Calculated properties

[HSE06] Nb₄Ni [Fmmm, orthorhombic], at p = 12 GPa: cell volume per atom = 15.4 Å3/atom
[vdW-DF2] BAl₄As₄Sb [I4̄m2, tetragonal]: cell volume per atom = 24.2 Å3/atom
[LDA] WSTe [R3m], at 2 GPa: cell volume per atom = 19.5 Å3/atom
[PET-OMAD-S (machine-learned potential)] CaLiAs [I4/mmm, tetragonal]: cell volume per atom = 21.1 Å3/atom
[PBEsol] CuIn₃P₂Se₂ [P4̄m2, tetragonal]: cell volume per atom = 24.8 Å3/atom
[r²SCAN] Rb₅CuO₂Te [P4/mmm, tetragonal]: cell volume per atom = 32.8 Å3/atom
[r²SCAN] RbCa₂O₆I [R3̄, rhombohedral]: cell volume per atom = 15.8 Å3/atom
[r2SCAN+D3(BJ)] zircon (ZrSiO₄), +3% isotropic strain within the (110) plane: cell volume per atom = 11.1 Å3/atom [measured: unstrained ZrSiO4 (I41/amd): volume = 10.94 Å³/atom (diffraction)]